r2SCAN+rVV10 predicts that orthorhombic intermetallic BaPdPbBi (No. 63) has an atomic volume of 30.2 Å³/atom.

r²SCAN gives tetragonal intermetallic WOsRh2 (No. 123) an atomic volume of 14.2 Å³/atom.

r²SCAN gives hexagonal thallium zirconium nitride TlZrN2 (No. 194) an atomic volume of 14.9 Å³/atom.

r2SCAN+rVV10 gives orthorhombic Br2CaCd2I4 (No. 59) an atomic volume of 35.1 Å³/atom.

optB86b-vdW predicts that rhombohedral BN (No. 160) has an atomic volume of 8.9 Å³/atom. In the lab, BN (F-43m) shows a volume of 5.91 Å³/atom (diffraction).

r²SCAN predicts that monoclinic zinc gold oxide ZnAu2O4 (No. 15) has an atomic volume of 12.0 Å³/atom.

vdW-DF-cx gives orthorhombic tin telluride SnTe (No. 62) an atomic volume of 30.7 Å³/atom. Measurements on SnTe (Fm-3m) find a volume of 31.11 Å³/atom (diffraction).

r2SCAN+rVV10 gives anatase-type O2Sn an atomic volume of 13.5 Å³/atom. In experiments on O2Sn (P42/mnm), the volume is 11.92 Å³/atom (diffraction).